Simulation summary

Compound, Space group, measured, Method, Volume per atom [A^3/atom]
monoclinic Sr₂Ca₂IBr₇, Cm, -, HSE06+D3(BJ), 34.3
orthorhombic barium disilicide, -, volume 29.03 Å³/atom (diffraction), r2SCAN, 29.5